First-principles data

Within r2SCAN+rVV10, the (10-10) surface plane of Tl4As2O7 [P-3m1] is found to have an E_surf of 0.39 J/m2.
Within r²SCAN, the calcium cerium oxide Ca2CeO4 [Pbam] is found to have a formation enthalpy of -3.39 eV atom⁻¹.
Within r²SCAN, MoRu3 [P-6m2] is found to have a middle principal plasma frequency normalised by the highest of 1, a flat-surface solar absorptance of 28 %, a luminous transmittance in daylight (200 nm film) of 0.00 %, a plasmonic figure of merit −ε′/ε″ at 555 nm of 0.07, a reflectance at 555 nm of 69 % and a polarization-dependent reflectance difference (555 nm) of 4 points.
Within r²SCAN, Zn4SeS3 [R3m] is found to have an effective mass of electrons of 0.19 m0.
the holmium sulfide Ho2S3 [R-3c] was studied in r2SCAN+rVV10, where its pressure coefficient of the mean refractive index equals 8.02 10⁻³ per GPa, its largest stress-optical coefficient equals 13.39 per TPa, its maximum acousto-optical figure of merit n⁶p²/(ρv³) for longitudinal sound waves equals 6.24 10⁻¹⁵ s³/kg and its largest Brillouin scattering figure of merit n⁷p²/ρv equals 292.7 10⁻⁹ m² s/kg.
FeCo4Ni8 intermetallic [I4/m] (double counting: fixed, bands: r2scan, kelvin: 600) was studied in r2SCAN+DMFT at 600 K with a fixed double counting, where its sensitivity of the electrical resistivity to a factor-of-ten decrease in the assumed scattering rate equals 15 %, its DMFT power factor in the paramagnetic state at 600 K equals 2.8 μW/(cm K²) and its paramagnetic-state electron thermal conductivity at 600 K from dynamical mean-field theory equals 27.8 W/m-K.
The (11-2) surface plane of copper cadmium gallium sulfide CuCd2GaS4 [Cm] was studied in r²SCAN, where its E_surf equals 0.33 J/m2.
The (102) surface plane of calcium lanthanum gallium sulfide CaLaGa3S7 [P2_1] was studied in r2SCAN+rVV10, where its E_surf equals 0.69 J/m2.
Sr2AuIn3 intermetallic [Cm] was studied in r²SCAN, where its total magnetic moment per atom equals 0.00 μB per atom.
Within r²SCAN, In2SnO4 [Ama2] is found to have an atomic volume of 18.5 Å³ per atom.
Within r²SCAN, the magnesium titanium nitride MgTiN2 [R-3m] is found to have a crystal density of 4.26 g/cm³, an E_hull (compound itself excluded from the hull) of -119 meV atom⁻¹ and an E_coh per atom of 5.56 eV atom⁻¹.
Within r²SCAN, the calcium zirconium fluoride Ca2ZrF8 [I-42m] is found to have an atomic volume of 13.8 Å³ per atom.
Experimentally, CuGaTe2 (I-42d) has a thermal conductivity of 8 W/(m K) (polycrystal, 295 K, laser flash with Dulong-Petit heat capacity) and a thermal conductivity of 0.064 W/(cm K) (chalcopyrite). Within Boltzmann equation in PET-MAD, on a structure that the potential relaxed and DFT didn't, CuGaTe2 [I-42d] (temperature: 300) is found to have a relative coherence contribution to the lattice thermal conductivity at 300 K (BTE, machine-learned potential) of 1.13 %, a relative contribution of four-phonon processes to the scattering of heat-carrying modes at 300 K, from the Boltzmann transport equation with a machine-learned potential of 15.8 %, a phonon mean-free-path at a normalised accumulated thermal conductivity of 0.5 at 300 K (Peierls–Boltzmann equation, ML interatomic potential) of 194.2 nm, a BTE-calculated a-axis lattice thermal conductivity κ_L at T = 300 K using a machine learning potential (MLP) of 12.12 W/m-K, a lattice thermal conductivity κ_b at 300 K from BTE calculations with an ML potential of 12.12 W/m-K and a κ_L along c at 300 K (MLIP-BTE) of 12.09 W/m-K.
Within Boltzmann equation in the hybrid HSE06, with Se's mass set to 127.6, stannite CuZn2GaSe4 (temperature: 300, grain: 20, mass of: Se, mass: 127.6) is found to have an average lattice thermal conductivity at 300 K for a grain size of 20 nm (BTE, HSE06, atomic mass of one element changed) of 2.18 W/m-K.
Within r2SCAN+rVV10, for the best-conducting or the mean polarisation, the silver copper tin telluride AgCuSnTe3 [P2_1/m] (remark: above a zero of ε1 at 2.07 eV that is too damped to count) is found to have a ħω_p of the lowest plasmon (most conductive polarisation or polarisation average) of 15.27 eV.
Within r2SCAN+U+rVV10, alpha-CuV2O6 [P-1] is found to have a B_0 of 97 GPa.